Computed values

crystal & symmetry & system & method & remark & result & experiment \\
\hline
Co2Ir & I4/mmm & at 5 GPa & DFT-PBEsol & - & volume per atom 11.5 A^3/atom & - \\
Sc3GaN4 & R-3m & -3.6% biaxial strain in the (0001) plane, other dimensions held & MACE-MPA-0+D3(BJ) (machine-learned potential) & - & strain energy per atom 54.10 meV/atom; average in-plane stress (tensile positive) -24.54 GPa & - \\
ordered Hf$_{0.5}$Zr$_{0.5}$ & P$\bar{6}$m2 & - & WC & - & N(E) within ~0.2 eV of E$_{F}$ 0.916 states/eV per atom; mean Fermi velocity ⟨v$_{F}$⟩ 3.273 10⁵ m/s & - \\
WSnS$_{4}$ & Imma & biaxial ε$_{∥}$ = -3%, (001) plane & DFT (r2SCAN) & - & theoretical energy gap 0.00 eV & - \\
ordered Mg$_{0.75}$Zn$_{0.25}$O & Cmmm & - & MACE-MPA-0 (machine-learned potential) & - & ΔE relative to the C2/m ordered structure (42% unlike pairs) -0.535 meV/atom & - \\
In$_{2}$GaSb$_{3}$ & Imm2 & uniaxially strained by +3.6% along [100], zero transverse strain & AM05 & doubtful & strain energy per atom 9.275 meV/atom & - \\
Ca3AuN & Pm-3m & - & DFT-PBEsol & - & volume per atom 21.7 A^3/atom & volume = 22.42 Å³/atom (diffraction) \\
ReAsF & P$\bar{6}$m2 & - & r²SCAN+rVV10 & doubtful: it includes the strain energy of another functional's geometry & formation energy per atom -0.18 eV/atom & - \\
Cs$_{2}$S$_{3}$ & Cmc2$_{1}$ & biaxial ε$_{∥}$ = +2%, (010) plane & DFT-PBEsol & - & strain energy per atom 0.855 meV/atom; average in-plane stress (tensile positive) 0.281 GPa & - \\
Ge$_{2}$Si$_{5}$ & Cm & at 3 GPa & GFN1-xTB (tight binding) & - & volume per atom 21.9 A^3/atom & - \\
NiAg$_{2}$Hg & C2/m & biaxial ε$_{∥}$ = +1.6%, (100) plane & DFT-PBE & - & volume per atom 17.2 A^3/atom & - \\
SbNi$_{2}$AlO$_{6}$ & R3 & - & DFT-PBE & - & volume per atom 10.2 A^3/atom & - \\
LaGa$_{2}$ & P6/mmm & - & DFT (LDA) & - & lowest zone-centre optic mode frequency (negative when imaginary) 51.61 cm⁻¹ & - \\
LaScAl$_{2}$O$_{6}$ & I$\bar{4}$2m & at 1.5 GPa & HSEsol & - & theoretical energy gap 4.61 eV & - \\
Mg3FeF8 & Cmmm & +1.8% shear strain between [010] and [100] & DFT-PBEsol & - & average nearest-neighbor distance 1.993 Å; minimum first-shell coordination distance d$_{min}$ of F 1.979 Å; maximum distance from F to its first-shell neighbors 2.093 Å & - \\
B2 FeAl & - & biaxial ε$_{∥}$ = +1%, (001) plane & DFT-PBEsol & - & theoretical energy gap 0.00 eV & unstrained FeAl (Pm-3m): band gap = 0 eV (metallic, no gap) \\